- ScAg$_{2}$ in I4/mmm, (110) facet, film thickness 5.0 Å: PBE work function 3.8 eV
- HfSeS in P3m1, sheet, 4 layers thick: LAK (remark: doubtful) ionization potential 6.0 eV
- Cd2PI in P3m1: HSE06@PBE theoretical band gap 0.8 eV
- Li2TaNbO6 in R-3: PBE bulk modulus 143 GPa
- Pt$_{6}$GeSi$_{2}$ in P-6: PBEsol density of states within about 0.4 eV of the Fermi level 0.223 states/eV per atom
- SrSnP in P4/nmm: PW91 (remark: doubtful: it includes the strain energy of another functional's geometry) energy of formation -0.8 eV per atom
- Cu, (111) film, about 10 Å thick, with Ir for the outermost Cu: PBE mean distance to the nearest neighbour 2.559 Å, height between the outermost atoms 8.688 Å, distance from a replaced site to the nearest atom of the rest of the film 2.676 Å
- C54 TiSi2 in Fddd, (100) surface, 6.0 Å film: PW91 density of states within about 0.2 eV of the Fermi level 0.715 states/eV per atom
- ordered CoGe$_{0.5}$Si$_{0.5}$ in P2$_{1}$, neutral Si vacancy (next to 7 Co, 5 Ge and 1 Si), 32-atom host supercell: PBEsol mean outward shift of the defect site's first shell of neighbours -0.009 Å, largest shift of a host atom 0.157 Å
- TaS$_{2}$ in R-3m: PBE (remark: doubtful: it includes the strain energy of another functional's geometry) energy of formation -1.1 eV per atom [experiment: TaS2 (P63/mmc): formation enthalpy -354 kJ/mol, or -1.223 eV/atom (powder, Kubaschewski's thermochemical tables)]
- As$_{2}$S$_{3}$ in P-1: LDA (remark: doubtful: it includes the strain energy of another functional's geometry) energy of formation -0.2 eV per atom [experiment: As2S3 (orpiment, P21/c): formation enthalpy -96.2 kJ/mol, or -0.199 eV/atom (298.15 K)]
- CsHgF$_{3}$ in P4/mmm, neutral Hg vacancy, 30-atom simulation cell, -1.2% equibiaxial strain parallel to (001): PBEsol mean outward shift of the defect site's first shell of neighbours 0.237 Å, largest shift of a host atom 0.300 Å